Simulation summary

Zr6FeBi2 (space group No. 189) by r²SCAN => volume 22.3 Å³ per atom
AlGe26Te27 (space group No. 225) by HSEsol => ΔHf -0.05 eV/atom
V6Fe7 (space group No. 166), (20-25) face by r²SCAN => workfunction 4.42 eV
SrAg2SiSe4 (space group I-42m) by r2SCAN+rVV10 => volume 24.6 Å³ per atom
ZrTe5 (space group No. 63) by r²SCAN => density 5.64 g/cc, energy relative to competing phases -36 meV per atom, E_coh per atom 3.42 eV/atom, N(EF) 0.02 per eV per atom; vs observed: density 6.079 g/cm³ (298 K, pycnometry)
kesterite Ag2ZnSnTe4 by r2SCAN+rVV10 => total magnetic moment per atom 0.00 Bohr magnetons per atom
Ca2BiO2(AsO4) (space group Cmc21) by HSE => calculated smallest valence-to-conduction band separation at the same k-point 4.58 eV
TiSn2 (space group No. 70) by r²SCAN => density 7.04 g/cc, energy relative to competing phases 42 meV per atom, E_coh per atom 3.95 eV/atom, N(EF) 0.67 per eV per atom
SbTe (space group No. 164), (0001) face by r2SCAN+D4 => IP 4.44 eV
Hf3GeC2 (space group No. 194), (20-21) face by r²SCAN => surface energy γ 2.17 J m-2
Re3Co (space group No. 194) by r²SCAN => ΔHf -0.01 eV/atom
antimonselite (Sb2Se3) by r2SCAN+D4 => rigidity modulus 13 GPa, E 33 GPa
LaTe3 (space group No. 63) by r2SCAN+rVV10 => bulk modulus 42 GPa
Li2MgPb (space group No. 225) by GGA-PBEsol => rigidity modulus 21 GPa, E 51 GPa
CdAs2O6 (space group No. 162) by r2SCAN+rVV10, averaged at 300 K => direction-averaged hole mass 1.68 m_e
BaHgGeTe4 (space group No. 40), (110) face by r2SCAN+rVV10 => IP 5.37 eV
Ni5Pd (space group Cmmm) by r²SCAN => density 9.77 g/cc, energy relative to competing phases 33 meV per atom, E_coh per atom 4.53 eV/atom, N(EF) 1.23 per eV per atom
HfSi29N40 (space group No. 6) by HSE => calculated energy gap 5.08 eV
LaSiO3F (space group No. 190), (10-12) face by r²SCAN => surface energy γ 1.10 J m-2
Zr7Pd16TlGa8 (space group No. 225) by r²SCAN => total magnetic moment per atom 0.00 Bohr magnetons per atom
ScCoC2 (space group No. 129) by r²SCAN => rigidity modulus 115 GPa, E 293 GPa
NiGeO3 (space group No. 148), (0001) face by r²SCAN => surface energy γ 1.01 J m-2
Cs2CrCl4 (space group No. 139) by r²SCAN (remark: the magnetic order is undecided) => highest magnetic moment on any atom 3.50 μ_B, net magnetization 0.21 T, abs(P(EF)) 100 %, energetic preference for ferromagnetism over the lowest-lying alternative ordering 0.0 meV per magnetic atom
KNaMg2Si4O10F2 (space group No. 5) by a hybrid's calculation of manganese's light (HSE06 ΔSCF on r2SCAN+U's structure, scaled to measurement) => emission energy Eem of Mn²⁺ 1.716 eV